Simulation summary

| crystal | space group | case | theory | theoretical energy gap [eV] | experimental value |
|---|---|---|---|---|---|
| CsCdAuS2 | Cmme | - | r2SCAN+rVV10 | 2.53 | CsCdAuS2 (phase not stated): band gap = 3.0 eV |
| ZrSe3 | No. 11 | geometry: r2SCAN-rVV10 | QSGW | 1.53 | optical gap = 1.25 eV (ZrSe3 type) |
| K2Mn(SO4)2·2H2O | No. 2 | structure from r2SCAN with a Hubbard U correction | PBEsol+DMFT at 600 K, paramagnetic | 5.90 | - |
| CsInTe2 | No. 15 | - | r2SCAN+rVV10 | 1.91 | CsInTe2 (I4/mcm): band gap = 2.16 eV |
| BGO (Bi4Ge3O12) | - | - | HSE06 | 5.00 | band gap = 4.1 eV (eulytite, 298 K, approximate) |
| cubic BAs | - | - | revTPSS | 1.10 | band gap = 1.82 eV (cubic (zinc blende), single crystal, 300 K, UV-visible absorption) |
| 2MC-Sb5O7I | - | geometry: r2SCAN-rVV10 | TASK | 3.71 | optical gap = 3.3 eV (2MC, single crystal, 298 K, optical absorption edge) |
| K2NiF4-type Sr2RuO4 | - | - | vdW-DF2 | 0.00 | - |